Calculated properties

* BAl2N2As (No. 119): PET-OMAD-S (machine-learned potential) formation energy -0.46 eV/atom
* Nb4CrCN4 (R3m): DFT-PBE lattice constant a 3.115 Å, lattice constant c 37.61 Å, density 7.750 g/cm³, mean distance to the nearest neighbour 2.165 Å
* GaIn2ScO6 (No. 146), (0001) in-plane biaxial strain of -0.75%: DFT-PBEsol mean electron effective mass 0.28 m_e
* Cd4SeSTe2 (No. 6), (001) in-plane biaxial strain of +1.2%: DFT-r2SCAN longest distance from S to its first shell of neighbours 2.646 Å, strain normal to the (001) plane -1.252 %
* Cr2RbKO3 (No. 166): vdW-DF-C09 density of states within about 0.2 eV of the Fermi level 0.754 states/eV per atom, spin polarisation near the Fermi level 55.78 %, largest spin moment on one atom 3.186 μB
* Ti4GaAl3 (Pmmm), +0.5% biaxial strain in the (010) plane: DFT-PBE longest distance from Ga to its first shell of neighbours 2.839 Å, strain normal to the (010) plane -0.346 %
* WMo3Te8 (P-6m2), -3% uniaxial strain along [11-20]: HSE06@PBE calculated smallest direct gap 1.466 eV
* WS2, 2D sheet, biaxially strained in plane by +2%: MACE-MPA-0 (machine-learned potential) energy relative to the unstrained cell 11.51 meV/atom, mean in-plane stress, positive in tension 2.983 N/m
* Au2ClBr (P4/mmm): DFT-PBEsol (remark: without LO-TO splitting) highest zone-center phonon frequency 200 cm-1
* NiMoWAl (No. 216): MACE-MPA-0 (machine-learned potential) formation energy -0.01 eV/atom
* NbWHfC3 (No. 156): PET-OMat-S (machine-learned potential) shear modulus (Hill average) 176.2 GPa, Young's modulus (Hill average) 438.5 GPa, elastic constant C11 499.9 GPa, elastic constant C12 164.2 GPa, elastic constant C13 189.8 GPa, elastic constant C33 487.6 GPa
* ordered Ta1.5Nb0.5Se5 (No. 6): DFT-PBEsol mean distance from the Se site to its first shell of neighbours 2.648 Å
* BiLiGe2O6 (No. 123), at 3 GPa: DFT-r2SCAN (remark: without LO-TO splitting) highest zone-center phonon frequency 906 cm-1
* ordered Ge0.25Si0.75 (No. 10), (100) in-plane biaxial strain of -2.4%: DFT-r2SCAN calculated smallest direct gap 0.471 eV
* RuLaSr2O6 (No. 148): DFT (LDA) largest spin moment on one atom 1.724 μB
* PdPt2Ni2 (Imm2): r2SCAN+rVV10 net magnetic moment 0.57 μB/atom
* Ga3AsSb2 (P3m1), +3% biaxial strain in the (0001) plane: CHGNet 0.3.0 (machine-learned potential) energy relative to the unstrained cell 6.650 meV/atom, mean in-plane stress, positive in tension 1.238 GPa
* anatase HfO2, (001) in-plane biaxial strain of +0.5%: MACE-MPA-0+D3(BJ) (machine-learned potential) energy relative to the unstrained cell 0.567 meV/atom, mean in-plane stress, positive in tension 1.298 GPa
* Zn4MgS4Se (No. 160), +1.5% uniaxial deformation along [0001]: MACE-MPA-0 (machine-learned potential) energy relative to the unstrained cell 1.521 meV/atom, uniaxial stress, positive in tension 1.514 GPa
* SnGeSe2, sheet, +2.4% biaxial strain in its plane: LAK hole mass (harmonic mean over directions) 0.298 m_e
* ZrTiSr2O6 (No. 87): PBE0 calculated smallest direct gap 4.842 eV
* Hf2FeO5 (No. 63): DFT-r2SCAN largest spin moment on one atom 3.650 μB
* Mg3PAs (No. 67), -3% biaxial strain in (100), no Poisson relaxation: DFT-PBEsol calculated band gap 0.65 eV
* B2Te5 (No. 87): PET-OMat-S (machine-learned potential) formation energy 0.20 eV/atom
* YGe2GaSe5 (No. 156): rVV10 volume 24.8 Å³/atom
* CSi5 (Imm2): DFT-PBEsol volume 16.2 Å³/atom
* rutile VO2 (P42/mnm): r2SCAN+rVV10 volume 9.7 Å³/atom; vs experimental value: volume = 9.77 Å³/atom (diffraction)
* Ta2TiMoS8 (Pmm2), +1% biaxial strain in the (010) plane: optB88-vdW density of states within about 0.4 eV of the Fermi level 0.638 states/eV per atom, energy relative to the unstrained cell 3.038 meV/atom, mean in-plane stress, positive in tension 2.329 GPa
* zircon-type VLuO4 (No. 141): r2SCAN+rVV10 (remark: doubtful: it includes the strain energy of another functional's geometry) formation energy -3.39 eV/atom
* CdZnTiSe4 (I-4): revPBE hole mass (harmonic mean over directions) 0.786 m_e
* Ta2NbP3 (P-62c): DFT-PBEsol density 8.643 g/cm³, mean distance to the nearest neighbour 2.419 Å, lattice constant a 6.152 Å, lattice constant c 6.420 Å, mean distance from the P site to its 5 nearest neighbours 2.470 Å
* Ge4SSe2Te (Pm), +4.5% uniaxial strain along [001], other dimensions held: DFT-HSE06 calculated band gap 0.96 eV